1. Ba2BiSbO6 (Fm-3m), uniaxial [111] strain of -2%: GGA-PBE volume 16.2 A^3/atom; vs measured: unstrained Ba2BiSbO6 (Fm-3m): volume = 15.79 Å³/atom (diffraction)